Calculated properties

| Compound | Symmetry | System | Functional | Result | experiment |
|---|---|---|---|---|---|
| ordered BeTe0.5S0.5 | P-4m2 | - | PBEsol | G_VRH 50.38 GPa; isotropic Young's modulus in the Voigt–Reuss–Hill (VRH) scheme 123.3 GPa; highest phonon frequency at q = 0 for the cell used in the calculation 613.6 1/cm; formation energy referenced to the F-43m phases of BeTe and BeS 99.03 meV/atom; Hill-averaged Poisson ratio 0.223; v_L (polycrystal) 5.862 km s⁻¹ | - |
| Li2ZnGe | F-43m | - | PET-OMAD-S (machine-learned potential) | G_VRH 32.53 GPa; isotropic Young's modulus in the Voigt–Reuss–Hill (VRH) scheme 80.55 GPa; elastic tensor component C11 71.67 GPa; elastic tensor component C12 41.00 GPa; elastic tensor component C44 53.53 GPa; Hill-averaged Poisson ratio 0.238 | - |
| BeHgS2 | R3m | - | PET-OMat-S (machine-learned potential) | G_VRH 28.00 GPa; isotropic Young's modulus in the Voigt–Reuss–Hill (VRH) scheme 73.11 GPa; elastic tensor component C11 86.19 GPa; elastic tensor component C12 38.13 GPa; elastic tensor component C13 45.58 GPa; elastic tensor component C33 157.6 GPa | - |
| Cu2InAlO4 | R-3m | - | PET-OMat-S+D3(BJ) (machine-learned potential) | G_VRH 43.07 GPa; isotropic Young's modulus in the Voigt–Reuss–Hill (VRH) scheme 117.6 GPa; elastic tensor component C11 193.4 GPa; elastic tensor component C12 82.85 GPa; elastic tensor component C13 102.9 GPa; elastic tensor component C33 432.0 GPa | - |
| B2AsSb | P-4m2 | +2% isotropic strain within the (100) plane | PBEsol | G_VRH 97.56 GPa; isotropic Young's modulus in the Voigt–Reuss–Hill (VRH) scheme 222.7 GPa; strain energy 11.22 meV/atom; direction-averaged in-plane stress σ_ip (positive for tension) 5.617 GPa; Hill-averaged Poisson ratio 0.141 | - |
| cubic barium chloride | Fm-3m | - | PET-OMAD-S (machine-learned potential) | G_VRH 8.75 GPa; isotropic Young's modulus in the Voigt–Reuss–Hill (VRH) scheme 24.04 GPa; elastic tensor component C11 48.67 GPa; elastic tensor component C12 23.30 GPa; elastic tensor component C44 6.80 GPa; Hill-averaged Poisson ratio 0.374 | - |
| Ge3Si | P-4m2 | +1.5% biaxial strain in the (001) plane | PBEsol | G_VRH 51.87 GPa; isotropic Young's modulus in the Voigt–Reuss–Hill (VRH) scheme 124.2 GPa; elastic tensor component C11 141.8 GPa; elastic tensor component C12 18.92 GPa; elastic tensor component C13 45.04 GPa; elastic tensor component C33 114.4 GPa | - |
| D022 tantalum trialuminide | - | - | PET-OMAD-S (machine-learned potential) | G_VRH 83.94 GPa; isotropic Young's modulus in the Voigt–Reuss–Hill (VRH) scheme 205.7 GPa; highest phonon frequency at q = 0 for the cell used in the calculation 380.1 1/cm; Hill-averaged Poisson ratio 0.225; v_L (polycrystal) 5.824 km s⁻¹; transverse acoustic velocity v_T in polycrystalline form 3.468 km s⁻¹ | - |
| zincblende indium nitride | - | - | PBEsol | G_VRH 52.77 GPa; isotropic Young's modulus in the Voigt–Reuss–Hill (VRH) scheme 140.1 GPa; elastic tensor component C11 172.3 GPa; elastic tensor component C12 116.2 GPa; elastic tensor component C44 80.46 GPa; highest phonon frequency at q = 0 for the cell used in the calculation 560.5 1/cm | - |
| Rh3Pt | Pm-3m | - | PET-OMAD-S (machine-learned potential) | G_VRH 160.2 GPa; isotropic Young's modulus in the Voigt–Reuss–Hill (VRH) scheme 407.8 GPa; highest phonon frequency at q = 0 for the cell used in the calculation 225.4 1/cm; ΔH_mix from the Fm-3m end members Pt and Rh -26.48 meV/atom; Hill-averaged Poisson ratio 0.272; v_L (polycrystal) 5.821 km s⁻¹ | - |
| FeSeS | Pmn21 | - | PBEsol | G_VRH 117.0 GPa; isotropic Young's modulus in the Voigt–Reuss–Hill (VRH) scheme 280.1 GPa; highest phonon frequency at q = 0 for the cell used in the calculation 411.6 1/cm; formation energy referenced to the Pnnm phases of FeS2 and FeSe2 20.84 meV/atom; Hill-averaged Poisson ratio 0.197; v_L (polycrystal) 6.964 km s⁻¹ | - |
| InGa2AlP4 | P-4m2 | - | PET-OMAD-S (machine-learned potential) | G_VRH 38.15 GPa; isotropic Young's modulus in the Voigt–Reuss–Hill (VRH) scheme 97.91 GPa; elastic tensor component C11 134.5 GPa; elastic tensor component C12 32.27 GPa; elastic tensor component C13 58.26 GPa; elastic tensor component C33 110.7 GPa | - |
| ordered InSb0.75P0.25 | P-43m | - | PET-OMAD-S (machine-learned potential) | G_VRH 19.69 GPa; isotropic Young's modulus in the Voigt–Reuss–Hill (VRH) scheme 51.86 GPa; highest phonon frequency at q = 0 for the cell used in the calculation 277.3 1/cm; formation energy referenced to the F-43m phases of InP and InSb 28.14 meV/atom; Hill-averaged Poisson ratio 0.317; theoretical Vickers hardness (H_v, empirical model) 2.973 GPa | - |
| SnSi7 | P-4m2 | - | PET-OMAD-S (machine-learned potential) | G_VRH 39.81 GPa; isotropic Young's modulus in the Voigt–Reuss–Hill (VRH) scheme 102.2 GPa; elastic tensor component C11 140.9 GPa; elastic tensor component C12 38.15 GPa; elastic tensor component C13 58.96 GPa; elastic tensor component C33 116.6 GPa | - |
| cubic barium fluoride | - | external pressure of 8 GPa | PBEsol | G_VRH 25.89 GPa; isotropic Young's modulus in the Voigt–Reuss–Hill (VRH) scheme 71.45 GPa; elastic tensor component C11 129.8 GPa; elastic tensor component C12 83.57 GPa; elastic tensor component C44 27.92 GPa | BaF2 (Fm-3m) at ambient pressure: Young's modulus 66.03 GPa (surface modulus of uncoated optical substrate), C12 41.57 GPa (single crystal, 298 K), C44 25.42 GPa; BaF2 (fluorite, Fm-3m) at ambient pressure: shear modulus 25.49 GPa (single crystal, 298 K, Hill average of single-crystal constants, ultrasonic pulse); BaF2 (frankdicksonite, Fm-3m) at ambient pressure: C11 90.7 GPa (single crystal, 298 K) |
| CaMg2Bi2 | P-3m1 | at 4 GPa | PET-OMAD-S (machine-learned potential) | G_VRH 27.06 GPa; isotropic Young's modulus in the Voigt–Reuss–Hill (VRH) scheme 69.16 GPa; elastic tensor component C11 89.84 GPa; elastic tensor component C12 37.60 GPa; elastic tensor component C13 34.94 GPa; elastic tensor component C33 75.11 GPa | - |
| B2AlP2Sb | P3m1 | - | PBEsol | G_VRH 72.73 GPa; isotropic Young's modulus in the Voigt–Reuss–Hill (VRH) scheme 177.9 GPa; elastic tensor component C11 204.2 GPa; elastic tensor component C12 54.00 GPa; elastic tensor component C13 48.36 GPa | - |
| gallium nitride (GaN) | - | - | PBEsol | G_VRH 106.9 GPa; isotropic Young's modulus in the Voigt–Reuss–Hill (VRH) scheme 270.0 GPa; elastic tensor component C11 345.2 GPa; elastic tensor component C12 129.8 GPa; elastic tensor component C13 94.12 GPa | shear modulus 118 GPa, Young's modulus 290 GPa, C11 374 GPa (wurtzite), C12 145 GPa (298 K), C13 106 GPa (wurtzite, single crystal, bulk) |
| calcite-type indium borate | - | - | PET-OMAD-S (machine-learned potential) | G_VRH 74.04 GPa; isotropic Young's modulus in the Voigt–Reuss–Hill (VRH) scheme 192.6 GPa; elastic tensor component C11 319.6 GPa; elastic tensor component C12 134.2 GPa; elastic tensor component C13 105.6 GPa; elastic tensor component C33 185.8 GPa | - |
| rocksalt cesium chloride | Fm-3m | - | LDA | G_VRH 7.53 GPa; isotropic Young's modulus in the Voigt–Reuss–Hill (VRH) scheme 20.02 GPa; elastic tensor component C11 47.33 GPa; elastic tensor component C12 5.64 GPa; elastic tensor component C44 3.18 GPa | CsCl (cubic, Pm-3m): shear modulus 10 GPa (polycrystal, 293 K), Young's modulus 25 GPa (293 K, polycrystal average from single-crystal data) |
| 2H-tin disulfide | P-3m1 | external pressure of 0.5 GPa | PBE+D3(BJ) | G_VRH 25.26 GPa; isotropic Young's modulus in the Voigt–Reuss–Hill (VRH) scheme 62.86 GPa; elastic tensor component C11 131.0 GPa; elastic tensor component C12 35.34 GPa; elastic tensor component C13 18.01 GPa | - |
| chalcopyrite copper gallium diselenide | - | - | PBEsol | G_VRH 30.73 GPa; isotropic Young's modulus in the Voigt–Reuss–Hill (VRH) scheme 80.51 GPa; elastic tensor component C11 96.44 GPa; elastic tensor component C12 57.97 GPa; elastic tensor component C13 57.88 GPa; elastic tensor component C33 95.62 GPa | - |
| C | Fd-3m | at 6 GPa | PET-OMAD-S (machine-learned potential) | G_VRH 481.3 GPa; isotropic Young's modulus in the Voigt–Reuss–Hill (VRH) scheme 1063 GPa; elastic tensor component C11 991.8 GPa; elastic tensor component C12 176.4 GPa; elastic tensor component C44 537.7 GPa; Hill-averaged Poisson ratio 0.105 | C (diamond, Fd-3m) at ambient pressure: shear modulus 535.7 GPa, Young's modulus 1000 GPa (type IIa), C11 1076 GPa (single crystal, 293 K, ultrasonic), C12 125 GPa (single crystal, 298 K, adiabatic), C44 550 GPa, Poisson's ratio 0.07 (CVD) |
| zinc oxide (ZnO) | - | external pressure of 4 GPa | PBEsol | G_VRH 36.02 GPa; isotropic Young's modulus in the Voigt–Reuss–Hill (VRH) scheme 100.7 GPa; elastic tensor component C11 215.4 GPa; elastic tensor component C12 146.5 GPa; elastic tensor component C13 132.3 GPa | ZnO (P63mc) at ambient pressure: Young's modulus 123 GPa (298 K, isotropic average from single-crystal elastic constants), C11 207 GPa (300 K), C13 105.1 GPa (single crystal); ZnO (zincite, P63mc) at ambient pressure: shear modulus 44.2 GPa (polycrystal, 298 K, 99% dense, ultrasonic interferometry), C12 121.1 GPa (single crystal, 298 K) |